Formula & Symmetry & System & Theory & Theoretical direct band gap [eV] & measured \\
\hline
HgB2C8N8 & P-3m1 & sheet, 2 layers & HSE12+SOC & 6.610 & - \\
NaAuO2 & Cmcm & (100) surface, 9.0 Å film & HISS & 3.930 & - \\
Sr$_2$PtH$_6$(110) slab & Cmce, orthorhombic & 7.7 Å slab & r2SCAN & 2.355 & - \\
HgGa$_2$Se$_2$(010) slab & C2/m, monoclinic & 5.6 Å slab & HSE06 & 1.300 & - \\
rock-salt NaCl(001) slab & Fm$\bar{3}$m, cubic & 5.6 Å slab & PBEsol & 5.103 & bulk NaCl (Fm-3m): band gap = 8.5 eV \\
Hg3Zn2Te5 & Imm2 & (100) surface, 6.7 Å film & HSE06 & 1.795 & - \\
Rb$_2$NiSb$_2$ & - & (100)-oriented slab, approximately 7 Å thick, indexed in the unit cell of the ordered structure & r2SCAN & 0.571 & - \\
RbNaO(100) slab & P4/nmm, tetragonal & 4.0 Å slab & HSE06 & 1.644 & - \\